{"formula": "Na3Sn2ClF6", "sg": "R-3c", "measured": "band gap 3.88 eV (UV-vis-NIR diffuse reflectance)", "xc": "HSE06, corrected for spin-orbit coupling", "theoretical Eg [eV]": 4.35}
{"formula": "t-tellurium", "measured": "a = 4.456, c = 5.927 Å (A8, 298 K)", "xc": "PBE", "unit cell dimension a [angstrom]": 4.517}
{"formula": "β-beryllium diiodide", "measured": "volume 33.01 Å³/atom (diffraction)", "xc": "vdW-DF3-opt2", "average volume per atom [Å³ per atom]": 32.0}
{"formula": "B1 sodium bromide", "measured": "shear modulus 11.6 GPa, Young's modulus 28 GPa (cubic, 293 K, polycrystal average from single-crystal data), Poisson's ratio 0.27 (single crystal, 300 K, isotropic average of handbook single-crystal elastic constants), C11 38.7 GPa (rock-salt, single crystal, 293 K), C12 9.86 GPa (4.2 K)", "xc": "r2SCAN+rVV10", "aggregate shear modulus [GPa]": 14.6, "isotropic modulus of elasticity E [GPa]": 36.5, "Poisson's ratio (polycrystalline average)": 0.251, "C11 [GPa]": 53.6, "C12 [GPa]": 9.7, "C13 [GPa]": 9.7}
{"formula": "K₂Mo₂O₇ (dipotassium dimolybdate)", "sg": "P1̄", "xc": "PBEsol", "ε_inf": 3.36}
{"formula": "shandite Co₃Sn₂S₂", "measured": "a = 5.372, c = 13.197 Å (powder neutron diffraction at room temperature)", "xc": "rVV10", "unit cell dimension a [angstrom]": 5.446, "unit cell dimension c [angstrom]": 13.272}
{"formula": "tetragonal scheelite bismuth vanadium tetraoxide", "measured": "BiVO4 (Pbcn): volume 13.44 Å³/atom (diffraction)", "xc": "revTPSS", "average volume per atom [Å³ per atom]": 12.8}
{"formula": "Zn2Mo3O8", "sg": "P63mc", "measured": "volume 11.06 Å³/atom (293 K, diffraction)", "xc": "vdW-DF3-opt2", "average volume per atom [Å³ per atom]": 11.1}